formula & symmetry & case & measured & theory & remark & result \\
\hline
La$_2$STeH$_2$ & P-3m1 & +1% uniaxial strain along [1-100] & - & PBEsol & - & calculated energy gap 1.61 eV \\
C$_{20}$H$_{14}$N$_2$O$_8$ & P-1 & at 2 GPa & - & LDA & - & calculated energy gap 1.42 eV \\
1T-SiTe$_2$ & - & - & - & r2SCAN+D3(BJ) & doubtful: two programs disagree under rev-vdW-DF2 & unit-cell parameter c 6.734 Å \\
Ca$_3$Y & Cmmm & - & - & PET-OMAD-S (machine-learned potential) & - & ΔE$_f$ 0.08 eV/atom \\
HgSnBi$_2$ & Fm-3m & at 1.5 GPa & - & HSE06 & - & volume 27.6 Å3/atom \\
CS$_2$ & Pnma & at 1 GPa & - & PBEsol+D3(BJ) & - & volume 21.3 Å3/atom \\
C$_2$H$_6$Zn & P2$_1$/c & - & - & HSE06+BSE & - & electron–hole binding energy of the lowest direct excitonic state 1.397 eV; energy of the lowest optically active exciton 4.691 eV; index of refraction n at a wavelength of 589 nm accounting for electron-hole attraction 1.895 \\
Cr3Ge & Pm-3n & -0.5% uniaxial strain along [111] & - & MACE-MPA-0 (machine-learned potential) & - & volume 12.0 Å3/atom \\
WCrNi & Imma & +1% biaxial strain in the (010) plane & - & optPBE-vdW & - & DOS within ~0.2 eV of E$_F$ 1.195 states/eV per atom; strain energy E$_s$ 2.933 meV/atom; avg. in-plane stress (+ = tension) 3.680 GPa \\
wurtz-stannite AgCd$_2$GaS$_4$ & - & -4.5% biaxial strain in the (001) plane & unstrained AgCd2GaS4 (Pmn21): band gap = 2.28 eV (single crystal, 297 K, optical absorption edge) & PBEsol+D3(BJ) & - & calculated energy gap 0.84 eV \\
MgHg$_2$Zn$_3$Se$_6$ & Pmm2 & - & - & PET-MAD-S 1.6 (machine-learned potential) & - & G$_{VRH}$ 21.44 GPa; isotropic Young's modulus in the Voigt–Reuss–Hill (VRH) scheme 56.73 GPa; Poisson's ratio (Hill) 0.323; polycrystalline longitudinal sound velocity 3.714 km s⁻¹; polycrystalline shear wave velocity 1.900 km s⁻¹; Debye temperature from elastic wave velocities 215.2 K \\
Ga2GeN & P63/mmc & at 12 GPa & - & LDA (VWN) & - & DOS within ~0.2 eV of E$_F$ 0.322 states/eV per atom \\
Ba3CoV2O9 & P-3m1 & - & - & PET-OMat-S (machine-learned potential) & - & lowest optical-branch frequency at the BZ center (negative for an imaginary mode) -261.6 1/cm \\
Hf$_3$ZrC$_2$S$_2$ & P-3m1 & - & - & PBEsol & - & DOS within ~0.4 eV of E$_F$ 0.199 states/eV per atom; energy relative to the P3m1 ordering -0.015 meV/atom \\
ZnAg$_7$ & Fm-3m & - & - & SevenNet-0 (machine-learned potential) & - & polycrystalline longitudinal sound velocity 3.329 km s⁻¹; polycrystalline shear wave velocity 1.227 km s⁻¹; Debye temperature from elastic wave velocities 159.2 K \\
PdNi3 & I4/mmm & - & Ni0.75Pd0.25 (alloy, Fm-3m): saturation moment per atom = 0.59 μB & optB88-vdW & - & net magnetic moment μ 0.57 μ_B/atom \\
In2Se5 & Cc & -3% uniaxial strain along [100] & - & rev-vdW-DF2 & - & calculated direct gap E$_g$,dir 1.061 eV \\
U$_2$BiN$_2$ & I4/mmm & +2.4% biaxial strain in the (001) plane & - & HSE06 & - & calculated energy gap 0.00 eV \\
Zn2Pb2SSe3 & P3m1 & - & - & GLLB-SC & - & calculated energy gap 2.05 eV \\
Hf2V3Fe & R-3m & - & - & PBEsol+DMFT & - & calculated energy gap 0.00 eV \\
Pb$_6$CdSe$_7$ & I4/mmm & - & - & r2SCAN+rVV10 & - & calculated energy gap 0.77 eV \\
NaZrPO5 & C2/c & +2.4% biaxial strain in the (001) plane & - & HSE06+BSE & - & electron–hole binding energy of the lowest direct excitonic state 1.442 eV; energy of the lowest optically active exciton 4.865 eV; photon energy at which the absorption coefficient reaches 10 μm⁻¹ 4.733 eV; R at 589 nm 9.661 %; real part of the complex refractive index at 589 nm 1.902 \\
BaZnIn & P6$_3$/mmc & - & - & r2SCAN & - & volume 30.9 Å3/atom \\
HgTe & P3$_2$21 & - & HgTe (F-43m): band gap = 0.0 eV (300 K) & r2SCAN+D3(BJ) & - & calculated energy gap 0.74 eV \\
YGaCu$_2$O$_2$Se$_2$ & P4mm & - & - & PBEsol & - & DOS within ~0.2 eV of E$_F$ 0.271 states/eV per atom \\
Hg2Mg2SeTe3 & P3m1 & - & - & r2SCAN & - & density 5.705 g/cm³; nearest-neighbor distance averaged over all atoms 2.757 Å; lattice parameter a 4.545 Å; unit-cell parameter c 14.83 Å; ⟨d⟩ from the Mg site to its 4 NNs 2.788 Å \\
In$_4$AlP$_4$Sb & R3m & - & - & MACE-MPA-0 (machine-learned potential) & - & G$_{VRH}$ 24.75 GPa; isotropic Young's modulus in the Voigt–Reuss–Hill (VRH) scheme 65.77 GPa; second-order elastic constant C$_{11}$ 103.6 GPa; second-order elastic constant C$_{12}$ 49.00 GPa; second-order elastic constant C$_{13}$ 39.95 GPa; second-order elastic constant C$_{33}$ 111.0 GPa \\
MgCdZn$_4$O$_6$ & P3 & - & - & PBEsol & - & conduction-band effective mass 0.16 m_e \\
VCrFe$_4$ & F-43m & - & - & BEEF-vdW & doubtful & DOS within ~0.2 eV of E$_F$ 1.116 states/eV per atom; spin polarization ratio near the Fermi energy -1.14 %; largest on-site spin moment 2.178 Bohr magnetons \\
FeCo$_2$InN & P4/mmm & - & - & HSE06 & doubtful & volume 11.5 Å3/atom \\
Hf$_5$Au$_3$ & P4/mmm & - & - & r2SCAN & - & second-order elastic constant C$_{33}$ 170.6 GPa; second-order elastic constant C$_{44}$ 69.30 GPa; Poisson's ratio (Hill) 0.356; polycrystalline longitudinal sound velocity 3.668 km s⁻¹; polycrystalline shear wave velocity 1.733 km s⁻¹; Debye temperature from elastic wave velocities 213.8 K \\
PbSnS2 & Amm2 & - & - & r2SCAN+SOC & doubtful & conduction-band effective mass 0.23 m_e \\